DFT results

1. Nb (space group Cccm, no. 66): r2SCAN meta-GGA average volume per atom 18.5 Å3/atom; vs expt.: Nb (Im-3m): volume = 18.56 Å³/atom (diffraction)
2. BaZnGe (space group Cmcm, no. 63): SOGGA average volume per atom 26.3 Å3/atom; vs expt.: BaZnGe (P63/mmc): volume = 27.68 Å³/atom (diffraction)